C6H6BNO4 (P21/c): calculated and measured properties

### Volume
| source | value | notes |
|---|---|---|
| r2SCAN+rVV10 | 9.61 Å³/atom | calculated |
| lab | 10.21 Å³/atom | 150 K, diffraction |